Simulation summary

| crystal | space group | system | functional | remark | result | expt. |
|---|---|---|---|---|---|---|
| MgSn₂O₅ | Cmcm | - | an optimally tuned hybrid (PBE-based) | - | tuned short-range exact-exchange mixing parameter 28.3 %; position variance ⟨r²⟩ − ⟨r⟩² of the tuning Wannier function 0.91 Å² | - |
| CaZr₃N₄ | Pm-3m | - | r2SCAN meta-GGA | - | G-modulus 166 GPa; Young's modulus (Y) 401 GPa | - |
| BaZrTe₃ | Pnma | (001)-oriented surface | r2SCAN meta-GGA | - | γ_surf 0.39 J/m2 | - |
| Pb₁₆MgZn₃Ti₄Nb₈O₄₈ | Cm | - | r2SCAN meta-GGA | - | density ρ 8.05 g/cm3; energy relative to the most stable decomposition products 31 meV per atom; atomisation energy per atom 5.45 eV/atom | - |
| pyrite-type magnesium ditelluride | - | - | DD-RSH-CAM with spin-orbit coupling | - | computed DD-RSH-CAM direct–fundamental gap difference Eg,dir − Eg 0.00 eV | - |
| Tl₂ZnGeTe₄ | I-42m | - | r2SCAN+rVV10 | - | net spin moment 0.00 μB per atom | - |
| stannite Cu2ZnSiTe4 | I-42m | - | r2SCAN+rVV10 | - | {001} Wulff area fraction 9.7 % | - |
| Ge₂ON₂ | Cmc2₁ | (110)-oriented surface, atoms: as cut | r2SCAN meta-GGA | - | semilocal ionization energy 6.90 eV; EA (semi-local DFT) 3.49 eV | - |
| ZrTi₇V₁₆O₅₆ | R-3 | - | r2SCAN meta-GGA | - | G-modulus 37 GPa; Young's modulus (Y) 70 GPa | - |
| Hg₃BeTe₄ | P-43m | - | derived from HSE06, and from the study of doping limits (r2SCAN+rVV10, against HSE06's band edges) | - | Fermi energy range ΔEF between the two doping limits 1.26 eV | - |
| Y3MgIn2 | Cmmm | - | r2SCAN+rVV10 | - | density ρ 5.47 g/cm3; energy relative to the most stable decomposition products 23 meV per atom; atomisation energy per atom 3.86 eV/atom; electronic density of states at the Fermi level N(EF) 0.59 per eV per atom | - |
| KDyZnSe3 | Cmcm | - | r2SCAN+rVV10 | 4f levels left out | computed energy gap 2.51 eV | - |
| CaNiAl₉ | P6₃/mmc | (11-21)-oriented surface, spin-unpolarized | r2SCAN meta-GGA | - | γ_surf 1.04 J/m2 | - |
| Ga2Al4O9 | C2/m | - | DFT (PBEsol) | - | G-modulus 92 GPa; Young's modulus (Y) 236 GPa | - |
| SrMg3SiN4 | I41/a | (110) surface | r2SCAN meta-GGA | - | γ_surf 1.55 J/m2 | - |
| Cu₆₄Cl | Fm-3m | spin-unpolarized | r2SCAN meta-GGA | - | mean atomic volume 11.7 Å³ per atom | - |
| high-temperature clinoenstatite (magnesium metasilicate) | - | - | r2SCAN meta-GGA | - | G-modulus 68 GPa; Young's modulus (Y) 172 GPa | MgSiO3 (bridgmanite (perovskite)): shear modulus 175 GPa (polycrystal, 298 K, Brillouin scattering); MgSiO3 (phase not stated): Young's modulus 90 GPa (ceramic) |
| Al₂WO₆ | P4₂/mnm | element: O | r2SCAN+U | - | formation energy of a surface O vacancy 2.12 eV | - |
| AcIr₂Ga₄ | Pnma | (102)-oriented surface | r2SCAN meta-GGA | perhaps lowered by a distortion | γ_surf 1.26 J/m2 | - |
| Li2ZnSiS4 | I-4 | - | DD-r2SCANH with spin-orbit coupling | - | DD-r2SCANH minimum direct gap minus fundamental gap 0.08 eV | - |
| PtC₂O₄N₃H₈Cl₂ | P-1 | - | HSE06 hybrid DFT | - | computed energy gap 4.21 eV | - |
| LaZn₅ | P6/mmm | - | r2SCAN+rVV10 | - | {0001} Wulff area fraction 7.2 % | - |
| CuSe | Cmcm | - | r2SCAN meta-GGA | - | mean atomic volume 19.6 Å³ per atom | CuSe (P63/mmc): volume 19.31 Å³/atom (diffraction) |
| Sc₃Ni₂Ir | P-3m1 | (0001)-oriented surface | r2SCAN+rVV10 | - | workfunction 3.36 eV | - |
| Y₆In₂O | Fm-3m | - | r2SCAN meta-GGA | the magnetic order is undecided | net spin moment 0.39 μB per atom | - |
| hexacelsian (barium aluminum silicate) | P-3 | - | r2SCAN+U ΔSCF, scaled to measurement | - | predicted lowest Ce³⁺ 4f → 5d excitation energy 4.36 eV | - |
| Mg3TeO6 | R-3 | - | r2SCAN meta-GGA | - | self-trapping energy of the hole polaron 0.797 eV; hole polaron level above the VBM 2.17 eV | - |
| Mn₆Si₂B | P-62m | (21-30)-oriented surface | r2SCAN meta-GGA | - | γ_surf 2.07 J/m2 | - |
| tin(II) tungstate | Pnna | - | HSE06 hybrid DFT | - | n-type Fermi surface complexity factor Nv*K* from HSE06 3.9; minimum eigenvalue of the electron effective mass tensor at the HSE06 level 0.66 m₀; minimum vertical separation between the two lowest conduction bands near the CBM (HSE06) 0.00 eV; assured electron Fermi-surface complexity factor Nv*K* at the HSE06 level 3.9; assured DOS mass md* for electrons from HSE06 3.40 m₀; minimum vertical separation between the two lowest conduction bands near the CBM (HSE06, up to 5 eV) 0.00 eV | - |
| pyrite-type zinc diselenide | Pa-3 | - | DFT-LDA | - | hydrogenic donor binding energy 10.0 meV; donor Bohr radius 30.1 Å; static relative permittivity εr screening a point charge 23.5 | - |
| ZrSb | P2₁3 | (100)-oriented surface | r2SCAN meta-GGA | - | workfunction 4.06 eV | - |
| MgGa2SiN4 | Pmn21 | - | DFT (PBEsol) | - | computed minimum direct band gap 3.10 eV | - |